BeGeN2 (space group Pmc2_1, orthorhombic) by HSE06 => computed least direct gap 4.81 eV; vs expt.: band gap = 4.9 eV (powder, diffuse reflectance)
Mn-Pd-Cu compound MnPd3Cu4 (space group Pmm2, orthorhombic) by r2SCAN (remark: the magnetic order is undecided) => largest atomic moment 4.04 μB, magnetisation 0.49 T, size of the spin polarisation at Fermi level 9 %, lead of parallel spins over the best other order 4 meV per magnetic atom
hafnium palladium germanide HfPd5Ge (space group P4/mmm, tetragonal), (001) face by the study of adsorption in the RPA (on RPBE's orbitals and structures) => energy of H on one atom less that at its best other site, in the RPA 0.30 eV
Zn3TeS2 (space group Cc, monoclinic) by evGW0 from r2SCAN => least direct gap by evGW0 3.11 eV
aluminum vanadium oxide Al2V2O7 (space group C2/c, monoclinic) by r2SCAN+U (remark: the magnetic order is undecided) => magnetic moment 0.2 μB per atom
SbTe2 (space group C2/m, monoclinic) by HSE06 => computed least direct gap 0.46 eV
YZr26P27 (space group Fm-3m) by r2SCAN => shear modulus 81 GPa, Young's modulus 205 GPa
niobium aluminum carbide Nb3AlC2 (space group P6_3/mmc, hexagonal), (10-10) face by r2SCAN => work function 4.0 eV
Mg5Ga2 (space group Ibam) by r2SCAN => formation energy -0.1 eV per atom; vs expt.: formation enthalpy = -48.53 kJ/mol (derived from measured fusion and liquid mixing enthalpies, fusion and mixing calorimetry)
La-Pd-In compound La2Pd2In (space group P4/mbm, tetragonal), (201) face by the study of a molecule's splitting in DFT (r2SCAN, on a path from the gas that only a learned potential relaxed) (remark: on (201)) => barrier to splitting gaseous H2S in r2SCAN 0.00 eV
Ag2Se (disilver selenide) (space group P2_12_12_1, orthorhombic), (021) face by r2SCAN+rVV10 => surface energy 0.6 J/m²
vanadium indium phosphide VIn31P32 (space group P-43m, cubic) by r2SCAN+rVV10 => bulk modulus 71 GPa
niobium gallium carbide Nb3GaC (space group Cmcm, orthorhombic), (011) face by r2SCAN => surface energy 2.5 J/m²
LaYO2(O2) (space group Cm) by HSE06 => computed band gap 5.5 eV
Bi2AsS2 (space group C2/m, monoclinic), (20-1) face by r2SCAN+rVV10 => semilocal electron affinity 3.70 eV, semilocal ionisation energy 4.15 eV
LaNi4(AsO3)(AsO5)(AsO4) (space group P1, triclinic), (010) face by r2SCAN+U+rVV10 (remark: may be polar) => surface energy 0.9 J/m²
Nd4O4Se3 (space group Amm2, orthorhombic) by r2SCAN+rVV10 (remark: 4f levels left out) => computed band gap 1.7 eV; vs expt.: optical gap = 1.9 eV (roughly, at an unstated temperature, by diffuse reflectance)
niobium nickel boride NbNiB3 (space group Cmcm, orthorhombic), (010) face by r2SCAN => surface energy 1.8 J/m²
Ti-Mo-Cu compound Ti2MoCu (space group P4/mmm, tetragonal) by r2SCAN => magnetic moment 0.0 μB per atom
K5AuAs2 (space group P63/mmc) by HSE06 => computed band gap 1.1 eV
Ta4GaSi (space group I422) by r2SCAN => magnetic moment 0.0 μB per atom
Mn-Sn compound Mn11Sn8 (space group Pnma, orthorhombic) by r2SCAN => density 7.21 g/cm³, energy above competing phases 89 meV/atom, cohesive energy 3.21 eV/atom, states at Fermi level 0.62 per eV per atom
Cd2Sn2As3N (space group C2, monoclinic) by r2SCAN => bulk modulus 66 GPa
RbAg7Ta4Nb4O24 (space group I4mm, tetragonal) by HSE06 => formation energy -2.1 eV per atom